MgO4Zn3 (space group No. 156), -1% biaxial strain in the (0001) plane / GW (G0W0 from PBEsol) / computed minimum vertical band gap: 2.539 eV; vs experiment: MgO4Zn3 (alloy, P63mc): band gap = 3.83 eV (film, optical absorption)
AlLiO2 (space group No. 65) / HSE06@PBE / computed minimum vertical band gap: 5.742 eV
CuPt-ordered AsIn2P (space group No. 160), +2% biaxial strain in the (0001) plane / DFT-HSE06 (remark: doubtful: the step to a band edge, which was taken from another method's bands, may not hold here) / computed minimum vertical band gap: 0.620 eV
2H delafossite AlCuO2 / DFT-HSE06 / computed minimum vertical band gap: 4.013 eV
Cs2GeI6Pb (space group No. 123) / HSE03 / computed minimum vertical band gap: 1.242 eV
HfO4Zr (space group No. 115), +1% uniaxial strain along [110] / HSE06@PBE / computed minimum vertical band gap: 6.274 eV
HILi6S2 (space group No. 5), -1.5% biaxial strain in the (001) plane / PBE+D3(BJ) / computed minimum vertical band gap: 3.795 eV
Ba2TiSnO6 (space group Fm-3m) / revPBE / computed minimum vertical band gap: 2.319 eV
CdZn3Te4 (space group P3m1), +2.4% biaxial strain in the (0001) plane / PBE0@PBE / computed minimum vertical band gap: 2.446 eV
rutile HfO2 (space group P42/mnm) / HSE06@PBE / computed minimum vertical band gap: 5.839 eV; vs experiment: HfO2 (monoclinic, P21/c): smallest direct gap = 5.61 eV (powder, 300 K, diffuse reflectance)
AlN2Y (space group No. 166) / DFT-HSE06 / computed minimum vertical band gap: 3.303 eV
Al2PAs (space group R3m), +1.5% uniaxial strain along [0001] / HSE06@PBE / computed minimum vertical band gap: 2.854 eV
GeSi (space group No. 156) / GW (G0W0 from PBE) / computed minimum vertical band gap: 0.991 eV
C5Ge2Si3 (space group No. 156), +3% biaxial strain in the (0001) plane / GW (G0W0 from PBE) / computed minimum vertical band gap: 3.996 eV
InO3Sc (space group No. 155), +1% uniaxial strain along [1-100], other dimensions held / vdW-DF-cx / computed minimum vertical band gap: 3.052 eV
Cd2N4SiSn (space group No. 7) / HSE06@PBE / computed minimum vertical band gap: 1.620 eV
Ba4O10PtTi2 (space group No. 64), +1% uniaxial strain along [010] / DFT-HSE06 / computed minimum vertical band gap: 3.731 eV
cubic AlBiO3, at 2.5 GPa / HSE06+D3(BJ) / computed minimum vertical band gap: 2.954 eV
MoSSe (space group No. 187), +6.75% shear strain between [1-100] and [0001] / DFT-r2SCAN / computed minimum vertical band gap: 0.858 eV
Mg2O6PbZr (space group No. 225) / DFT (LDA) / computed minimum vertical band gap: 0.652 eV
O5Sb2 (space group No. 14), +1.6% biaxial strain in the (100) plane / DFT-PBEsol (remark: doubtful: this method may have relaxed the cell to another structure than the given one) / computed minimum vertical band gap: 0.374 eV
In2SSe, 2D sheet, -2% biaxial strain in its plane / HSE03 / computed minimum vertical band gap: 2.540 eV
In6Te (space group No. 166) / r2SCAN+rVV10 / computed minimum vertical band gap: 0.501 eV
Cd3MgTe4 (space group No. 156), +3% uniaxial strain along [11-20] / DFT-PBE / computed minimum vertical band gap: 0.846 eV